When Na₂GeS₃ (Cmc2₁) is calculated with rSCAN, the E_form is -1.0 eV atom⁻¹. When W₅TaN₆ (Pm) ((001) biaxial strain, ε = +0.8%) is calculated with r²SCAN, the calculated bandgap energy is 0.0 eV. We ran r²SCAN on AgCuSe (Cmcm) (+3.6% shear strain between [001] and [100]) and found that its lowest optical-branch frequency at the BZ center (negative for an imaginary mode) is 18.49 1/cm. We ran GGA-PBEsol on CoRhFe₂ (P4/mmm) and found that its density of states N(E) averaged over approximately E_F ± 0.2 eV is 0.811 states/eV per atom, its mean Fermi speed is 2.944 10⁵ m/s, its DOS spin polarization near E_F is -63.64 % and its largest single-site spin moment (m_max) is 2.906 μB. When ordered Sc₀.₅Ga₀.₅N (P3m1) ((112̄0) biaxial strain, ε = +1%) is calculated with GGA-PBE, the unit-cell parameter a is 3.410 Å, the cell parameter along the c axis is 5.366 Å, the D_calc is 4.427 g cm⁻³, the avg. NN distance r_NN is 2.013 Å, the minimum distance from N to its nearest neighbors is 1.975 Å and the largest N–ligand distance in the first coordination shell is 2.163 Å. In experiments on unstrained Na2ZnSi2O6 (Fdd2), the volume is 12.87 Å³/atom (diffraction). We ran GGA-PBE on Na2ZnSi2O6 (Fdd2) (+0.75% uniaxial strain along [010]) and found that its mean atomic volume is 13 Å3/atom. We ran GGA-PBEsol on MoTaN (P4/nmm) and found that its ρλ along the c-axis is 65.85 10⁻¹⁶ Ω m². When AlCuAu₂ (P6̄m2) (P = 4 GPa) is calculated with GGA-PBE (remark: doubtful), the density of states N(E) averaged over approximately E_F ± 0.2 eV is 0.225 states/eV per atom. We ran DFT-LDA on ordered Cd₀.₅Hg₀.₅Se (R3m) and found that its E_form is -0.4 eV atom⁻¹. When Fe₄LaP₁₂ (Im3̄) ((001) biaxial strain, ε = +0.75%) is calculated with MACE-MPA-0 (machine-learned potential), the strain energy is 1.925 meV atom⁻¹ and the average in-plane stress (σ_xx + σ_yy)/2 (tensile > 0) is 2.875 GPa. Measurements on Fe2SiO4 (Pnma) find a volume of 11.01 Å³/atom (diffraction). When Fe2SiO4 (Fmm2) is calculated with DFT-LDA, the mean atomic volume is 11 Å3/atom. In the lab, unstrained InN (P63mc) shows a volume of 15.39 Å³/atom (diffraction). When cubic InN ((001) biaxial strain, ε = -2%) is calculated with DFT-LDA, the mean atomic volume is 15 Å3/atom. We ran GGA-PBEsol on CrY₂CaO₆ (R3̄) (P = 4 GPa) and found that its volumetric strain is -3.184 %. We ran DFT-LDA on ordered Cd₀.₅Hg₀.₅S₀.₅Se₀.₅ (P3m1) (uniaxial strain ∥ [0001]: +1.6%) and found that its mean atomic volume is 26 Å3/atom. When Ni₂PdZrSi₄ (Pm) is calculated with GGA-PBEsol, the E_form is -0.6 eV atom⁻¹. When Hf6ZrC7 (R-3m) is calculated with GGA-PBEsol, the density of states N(E) averaged over approximately E_F ± 0.4 eV is 0.151 states/eV per atom. When BiSe (Fm-3m) is calculated with rVV10 (remark: doubtful: it includes the strain energy of another functional's geometry), the energy per atom referenced to the P3̄m1 structure is 150.1 meV atom⁻¹. We ran GGA-PBEsol on hcp Pt and found that its density of states N(E) averaged over approximately E_F ± 0.2 eV is 1.944 states/eV per atom and its mean Fermi speed is 3.647 10⁵ m/s. Experimentally, Ag (Fm-3m) has a Poisson's ratio of 0.37 (fcc), a longitudinal speed of sound of 3.65 km/s (isotropic), a transverse speed of sound of 1.61 km/s (polycrystal, 295 K) and a Debye temperature of 214 K (from elastic constants, from room-temperature elastic data). We ran GGA-PBE on fcc Ag and found that its Poisson's ratio ν_H in the Hill approximation is 0.361, its polycrystalline P-wave velocity is 3.574 km s⁻¹, its isotropic aggregate V_S is 1.665 km s⁻¹ and its Debye temperature (elastic) is 213.7 K. When Ga2SiO5 (Pnma) is calculated with rSCAN, the average electron effective mass is 0.35 m0. We ran GGA-PBE on Au₂MnBa (P4/mmm) and found that its mean atomic volume is 24 Å3/atom. When V₂CrRb₃O₈ (P3̄m1) is calculated with PBE+U, the unit-cell parameter a is 5.802 Å and the cell parameter along the c axis is 7.947 Å. When CuV2S4 (Fd-3m) (at 4.5 GPa) is calculated with vdW-DF-cx, the density of states N(E) averaged over approximately E_F ± 0.4 eV is 0.767 states/eV per atom and the largest single-site spin moment (m_max) is 0.000 μB. We ran GGA-PBEsol on ordered Cd₀.₂₅Zn₀.₇₅S₀.₈₇₅Se₀.₁₂₅ (P3m1) ((0001) biaxial strain, ε = +0.8%) (remark: doubtful) and found that its relative change in the (0001) interplanar spacing is -0.502 %. When a freestanding sheet of GeS (biaxially strained in plane by +1.5%) is calculated with GGA-PBE (remark: doubtful: it relaxed to a cell whose proportions differ from the given one's by over 8%; without LO-TO splitting), the highest-frequency Γ mode without LO–TO splitting is 340 1/cm. When SnHfSSe₃ (P3m1) ((0001) biaxial strain, ε = -3%) is calculated with HSE06@PBE, the calculated bandgap energy is 0.8 eV. We ran GGA-PBE on VSeS (P6̄m2) and found that its density of states N(E) averaged over approximately E_F ± 0.4 eV is 0.451 states/eV per atom, its DOS spin polarization near E_F is -14.23 % and its largest single-site spin moment (m_max) is 1.046 μB. We ran GGA-PBEsol on In6AlAs5Sb2 (Cm) and found that its E_form is -0.2 eV atom⁻¹. When a freestanding sheet of ScTeCl (uniaxial ΔL/L_0 = +2.4% along the in-plane direction orthogonal to a shortest lattice vector) is calculated with DFT-LDA (remark: without LO-TO splitting), the highest-frequency Γ mode without LO–TO splitting is 454 1/cm. When rutile NbO2 (P42/mnm) is calculated with r²SCAN, the density of states N(E) averaged over approximately E_F ± 0.2 eV is 0.492 states/eV per atom. When AlCuI₃Br (Cm) is calculated with DFT-LDA, the E_form is -0.9 eV atom⁻¹. We ran revPBE on CaGeMoO6 (P312) and found that its calculated bandgap energy is 1.9 eV.